Simulation summary

* InAl2As3 (indium aluminum arsenide) [P3m1]: PBEsol shear modulus (Hill average) 34.37 GPa, Young's modulus (Hill average) 87.87 GPa, elastic constant C11 118.2 GPa, elastic constant C12 42.97 GPa, elastic constant C13 36.06 GPa
* ordered Cd0.5Hg0.5Se [P-4m2]: PBEsol volume 28.6 Å³ per atom
* SiC [P-6m2], -1.5% (0001) biaxial strain, out-of-plane dimension fixed: GFN1-xTB (tight binding) (remark: without LO-TO splitting) highest zone-center phonon frequency 973 cm⁻¹ [expt.: unstrained SiC (3-layer polytype, F-43m): highest zone-centre phonon = 795 cm⁻¹ (Raman)]
* 3C-GaP: PBEsol density 4.167 g/cm³, mean distance to the nearest neighbour 2.353 Å, lattice constant a 5.435 Å, mean distance from the Ga site to its 4 nearest neighbours 2.353 Å [expt.: density = 4130 kg/m³ (cubic -43m), a = 5.449 Å (300 K)]
* B2 TiRu [Pm-3m]: optB88-vdW density of states within about 0.2 eV of the Fermi level 0.282 states/eV per atom, mean Fermi velocity 6.415 10⁵ m/s
* Mg2GeO4 [Fd-3m], +1.5% biaxial strain in the (001) plane: PBEsol energy relative to the unstrained cell 3.789 meV/atom, mean in-plane stress, positive in tension 4.208 GPa
* AlBN2 [R3m], uniaxial strain ∥ [0001]: +1%: PBEsol lowest optical phonon at the zone centre (negative if imaginary) 301.1 cm⁻¹, mean lattice thermal conductivity at 300 K 33.37 W/(m K), lattice thermal conductivity across the c axis at 300 K 30.52 W/(m K), mean lattice thermal conductivity at 300 K with a single isotope of each element 33.78 W/(m K)
* VFeSb [F-43m]: PET-OMat-S (machine-learned potential) volume 16.2 Å³ per atom